compound & symmetry & case & theory & mean atomic volume [Å³/atom] & expt. \\
\hline
InGa2Al2P5 & R3m & -3% biaxial strain in the (11-20) plane & PET-MAD-S 1.6 (machine-learned potential) & 21 & - \\
ZnSiN2 & R-3m & -3% biaxial strain in the (0001) plane & DFT (PBEsol) & 8 & - \\
NiSi & Cmmm & - & DFT (PBEsol) & 11 & NiSi (Pnma): volume = 12.10 Å³/atom (diffraction) \\
nantokite (CuCl) & - & +0.75% biaxial strain in the (110) plane & GFN1-xTB (tight binding) & 21 & unstrained CuCl (F-43m): volume = 19.90 Å³/atom (diffraction) \\
ordered W0.5Mo0.5N & P3m1 & - & PET-OMAD-S (machine-learned potential) & 11 & - \\
NbP & I41md & - & WC & 16 & - \\
InAl5N6 & Cm & -1.5% uniaxial strain along [100] & DFT (PBEsol) & 11 & - \\
TiSiC2 & P6_3mc & - & DFT (PBEsol) & 12 & - \\
NbWO4 & Cmmm & -0.75% uniaxial strain along [100] & PET-OMAD-S (machine-learned potential) & 11 & - \\
half-Heusler YPdBi & F-43m & - & DFT-LDA & 23 & - \\
SnHfO4 & Pmn2_1 & - & DFT (PBEsol) & 12 & - \\
Ge3Hf3N8 & P-6 & - & DFT (PBEsol) & 15 & - \\